| Formula | Space group | Case | experiment | Method | Result |
|---|---|---|---|---|---|
| lead aluminum niobium oxide Pb2AlNbO6 | Fm-3m | -1.2% uniaxial strain along [110] | - | DD-RSH-CAM | calculated energy gap 4.43 eV |
| cubic double perovskite Ba2ZnWO6 | - | - | volume = 13.37 Å³/atom (diffraction) | HSE06 | cell volume per atom 13.4 Å³/atom |
| sodium silver gallium selenide NaAgGa2Se4 | I-42m | - | - | HSE06 | calculated energy gap 1.48 eV |
| RhSbTe | Pmn21 | - | - | AM05 | calculated energy gap 0.00 eV |